formula	space group	system	method	remark	result	measured
Li2PbGeTe2SSe	Cm	-	rVV10	doubtful: it includes the strain energy of another functional's geometry	ΔEf -0.62 eV/atom	-
Ga2Al2As3Bi	Fmm2, #42	-	r2SCAN	-	hole effective mass (harmonic mean over directions) 0.129 m₀	-
TaMg4O5	I4/m, #87	-	PET-OMat-S (machine-learned potential)	doubtful: the cell is unstable against strain in DFT	elastic modulus C11 216.6 GPa; elastic modulus C12 124.7 GPa; elastic modulus C13 66.45 GPa; elastic modulus C33 206.8 GPa; elastic modulus C44 39.36 GPa	-
Rb3MoO3F3	R3	-	r2SCAN	-	atomic volume 19.0 Å3/atom	-
AlAuSe2	R-3m, #166	-	SCAN	-	computed minimum vertical band gap 1.922 eV	-
Cs2PbClBr5	I4mm	-	HSE06	without LO-TO splitting	maximum zone-center phonon frequency (no LO-TO splitting) 240 cm⁻¹	-
Cu2AgTa	P4/mmm, #123	-	PBEsol	-	atomic volume 14.3 Å3/atom	-
Al4Ir2Rh	R-3m, #166	-	SevenNet-l3i5 (machine-learned potential)	-	G_Hill 46.54 GPa; Young's modulus (Voigt–Reuss–Hill average) 128.1 GPa; elastic modulus C11 249.8 GPa; elastic modulus C12 144.8 GPa; elastic modulus C13 124.2 GPa; elastic modulus C33 271.2 GPa	-
MnZn2CoSe4	P-42m	+1.5% uniaxial strain along [001]	r2SCAN	-	lowest Γ-point phonon frequency excluding acoustic modes (imaginary reported as negative) 64.91 cm⁻¹	-
ZnSc2La	P4/mmm, #123	-	AM05	-	ΔEf -0.13 eV/atom	-
TiCd2Se2S2	Fmm2, #42	-	PBEsol	-	lowest Γ-point phonon frequency excluding acoustic modes (imaginary reported as negative) 40.43 cm⁻¹; mean electronic dielectric constant ε∞ 7.370; n∞ (orientational average) 2.715	-
Ir2MgGa	Fm-3m	-	WC	-	atomic volume 14.0 Å3/atom	-
CaGeSeO6	P312	-	HSE06	-	electron effective mass 0.54 m₀	-
AlNaSbH	R3m, #160	-	AK13	-	computed minimum vertical band gap 2.950 eV	-
Mo2N	Pmmn, #59	-	r2SCAN	-	density of states within about 0.2 eV of the Fermi energy 0.349 states/eV per atom; directionally averaged bare plasma frequency 4.335 eV; bulk resistivity × MFP, directional mean 13.86 10⁻¹⁶ Ω m²	-
Cu2GeS3	Imm2, #44	-2.25% uniaxial strain parallel to [010]	HSE06	-	atomic volume 18.5 Å3/atom	-
Ni2SiO4	Fd-3m	+3% biaxial strain in the (111) plane, other dimensions held	PET-OMat-S (machine-learned potential)	without LO-TO splitting	maximum zone-center phonon frequency (no LO-TO splitting) 754 cm⁻¹	unstrained Ni2SiO4 (spinel, Fd-3m): highest zone-centre phonon 849 cm⁻¹ (Raman)
BiSb3In4O12	Pm	-	HSE12	-	computed band gap 3.37 eV	-
Ga2Cd2S5	P-3m1, #164	-	rVV10	-	elastic modulus C44 14.41 GPa; Poisson's ratio from the Hill-averaged bulk and shear moduli 0.306	-
Ge5Si2C	P3m1, #156	-	LDA	without LO-TO splitting	maximum zone-center phonon frequency (no LO-TO splitting) 758 cm⁻¹	-
Fe6WMoSi4	I4/mmm, #139	-	rev-vdW-DF2	-	density of states within about 0.4 eV of the Fermi energy 0.616 states/eV per atom; mixing enthalpy with respect to P4/mmm WFe3Si2 and P4/mmm MoFe3Si2 -0.152 meV atom⁻¹	-
BaGe2F6	Immm, #71	-	r2SCAN	-	ρ 4.342 g/cm³; mean nearest-neighbor separation 2.175 angstrom; a-axis length 4.348 angstrom; lattice parameter b 5.624 angstrom; unit-cell edge length c 12.41 angstrom; average distance from the Ge site to its 8 nearest neighbors 2.493 angstrom	-
Mg4K2Cs2SbAs3	I4mm, #107	+1.5% isotropic strain within the (001) plane	r2SCAN	-	atomic volume 31.4 Å3/atom	-
Sn2Zn2GeO8	C2, #5	-	r2SCAN	-	ω_max(Γ) of the simulation cell 700.9 cm⁻¹	-
Nb6GePt	Pm-3, #200	-	PBEsol	doubtful: the average over energy may be far from the value at the Fermi level itself, and can even change the other way	density of states within about 0.2 eV of the Fermi energy 1.496 states/eV per atom	-
CdO	R3m, #160	-	r2SCAN	-	lowest Γ-point phonon frequency excluding acoustic modes (imaginary reported as negative) 45.07 cm⁻¹	-
TaHfVC3	P-3m1, #164	-	PET-OMAD-S (machine-learned potential)	-	elastic modulus C44 208.9 GPa; Poisson's ratio from the Hill-averaged bulk and shear moduli 0.230; polycrystalline longitudinal sound velocity 6.647 km/s; transverse sound velocity vt of the polycrystalline aggregate 3.938 km/s; Debye temperature from elastic constants 591.3 K	-
Al2Cu2SeTe3	C2, #5	-	LDA	-	computed band gap 0.81 eV	-
Ga2YGe2	I4/mmm, #139	-	PBEsol	-	bulk resistivity × MFP, c direction 36.89 10⁻¹⁶ Ω m²	-
AlAuBa2O4	P4/mmm, #123	-	LDA	doubtful	electron effective mass 1.01 m₀	-
InSrRb2	P4/mmm, #123	-	HSE06	without LO-TO splitting	maximum zone-center phonon frequency (no LO-TO splitting) 70 cm⁻¹	-
Al2GaInSb4	P3m1, #156	-	SCAN+rVV10	doubtful: the cell isn't fully relaxed	atomic volume 30.3 Å3/atom	-